{"formula": "GaAl3P2As2", "sg": "R3m, No. 160", "case": "using the GaAl3P2Sb2 cell parameters", "xc": "PBEsol", "theoretical electronic band gap [eV]": 0.77}
{"formula": "In2BP3", "sg": "I-4m2, No. 119", "case": "uniaxially strained by -3% along [001]", "xc": "r2SCAN", "theoretical electronic band gap [eV]": 0.48}
{"formula": "CdSn3O4", "sg": "Pmm2, No. 25", "case": "using the MgSn3O4 cell parameters", "xc": "rVV10", "theoretical electronic band gap [eV]": 0.00}
{"formula": "GaBr", "sg": "Cmcm, No. 63", "xc": "r²SCAN+D3(BJ)", "remark": "doubtful: it relaxed to a cell whose proportions differ from the given one's by over 8%", "theoretical electronic band gap [eV]": 0.93}
{"formula": "Cd3Sb2", "sg": "P-3m1", "case": "on the lattice of In3Sb2", "xc": "PBEsol", "theoretical electronic band gap [eV]": 0.00}
{"formula": "ZrNiZnAl", "sg": "P-6m2, No. 187", "xc": "HSE06", "theoretical electronic band gap [eV]": 0.00}
{"formula": "antiperovskite Sr3SnO", "sg": "Pm-3m", "case": "+1.6% uniaxial strain along [001]", "xc": "optPBE-vdW", "theoretical electronic band gap [eV]": 0.00}
{"formula": "ZrS2", "sg": "R-3m, No. 166", "case": "ε_biax = -2% in the (0001) plane", "xc": "PBE0", "remark": "doubtful: the k-points may have missed a band edge, or a crossing of bands", "theoretical electronic band gap [eV]": 2.21, "lab value": "unstrained ZrS2 (1T octahedral layered, P-3m1): band gap 1.68 eV"}
{"formula": "AlN", "case": "[0001], [11-20] shear strain component = +2.25%", "xc": "BEEF-vdW", "theoretical electronic band gap [eV]": 4.21, "lab value": "unstrained AlN (P63mc): band gap 6.19 eV (7 K)"}
{"formula": "Ca4BiTe2Br", "sg": "I4/mmm, No. 139", "xc": "PBEsol0", "theoretical electronic band gap [eV]": 2.32}
{"formula": "Y3Co2Ga", "sg": "P4/mmm, No. 123", "case": "using the Sc3Co2Ga cell parameters", "xc": "HSE03", "theoretical electronic band gap [eV]": 0.00}
{"formula": "MgH4O2Br2", "sg": "C2/m", "xc": "HSE06", "theoretical electronic band gap [eV]": 5.86}
{"formula": "BaSrHf2O6", "sg": "R3, No. 146", "case": "[0001], [11-20] shear strain component = +1.5%", "xc": "HSE06", "theoretical electronic band gap [eV]": 6.09}
{"formula": "Ba2LaSbO6", "sg": "Fm-3m", "case": "on the lattice of Ba2HoSbO6", "xc": "PBE0", "theoretical electronic band gap [eV]": 6.76}
{"formula": "Sc2AlN3", "sg": "Immm", "xc": "PBEsol", "theoretical electronic band gap [eV]": 0.41}
{"formula": "Ge3Si2C", "sg": "I-4m2, No. 119", "xc": "r²SCAN+D3(BJ)", "theoretical electronic band gap [eV]": 0.00}
{"formula": "SbScO3", "sg": "R3m", "xc": "HISS", "theoretical electronic band gap [eV]": 5.30}
{"formula": "BiSbO3", "sg": "Pna21", "case": "-3% uniaxial strain along [100]", "xc": "PBE0-1/3", "theoretical electronic band gap [eV]": 4.73}
{"formula": "Cs3PS3", "sg": "R3m, No. 160", "case": "uniaxially strained by +1.5% along [1-100]", "xc": "LDA", "theoretical electronic band gap [eV]": 2.23}
{"formula": "MgZn3Cl8", "sg": "C2, No. 5", "xc": "DD-r²SCANH", "theoretical electronic band gap [eV]": 8.05}
{"formula": "Zr2GaC", "sg": "P63/mmc", "xc": "r2SCAN", "theoretical electronic band gap [eV]": 0.00}
{"formula": "TiGe2", "sg": "I4/mmm, No. 139", "xc": "HSEsol", "theoretical electronic band gap [eV]": 0.00, "lab value": "TiGe2 (Fddd): band gap 0 eV (metallic, no gap)"}
{"formula": "BaFBr", "sg": "P-6m2, No. 187", "xc": "PBEsol", "theoretical electronic band gap [eV]": 4.34, "lab value": "BaFBr (P4/nmm): optical gap 7.6 eV (excitation spectrum threshold)"}
{"formula": "Ga2AlNAs2", "sg": "P3m1", "xc": "HSE06", "theoretical electronic band gap [eV]": 0.00}
{"formula": "Nb2Ni3RhAl6", "sg": "I4mm, No. 107", "case": "at p = 5 GPa", "xc": "r²SCAN+rVV10", "theoretical electronic band gap [eV]": 0.00}
{"formula": "BeGaAlTe4", "sg": "I-4, No. 82", "case": "ε_biax = +1.6% in the (001) plane", "xc": "PBEsol", "theoretical electronic band gap [eV]": 0.93}
{"formula": "Zn3STe2", "sg": "P6_3mc, No. 186", "xc": "PBE0-1/3", "theoretical electronic band gap [eV]": 2.55}
{"formula": "KMg4Sb3", "sg": "R-3m, No. 166", "case": "ε_biax = +2% in the (0001) plane", "xc": "DD-r²SCANH", "theoretical electronic band gap [eV]": 1.48}
{"formula": "LaGaSe2", "sg": "P2_1, No. 4", "xc": "HSE06", "theoretical electronic band gap [eV]": 1.07}
{"formula": "Ba2ZrTiN4", "sg": "P4mm, No. 99", "case": "ε_biax = +1.2% in the (001) plane", "xc": "r2SCAN", "theoretical electronic band gap [eV]": 1.19}
{"formula": "Mg2CdZn2O5", "sg": "Imm2", "xc": "HSE06", "theoretical electronic band gap [eV]": 2.60}
{"formula": "Pb3MgSe2Te2", "sg": "R3m, No. 160", "xc": "r2SCAN", "theoretical electronic band gap [eV]": 0.84}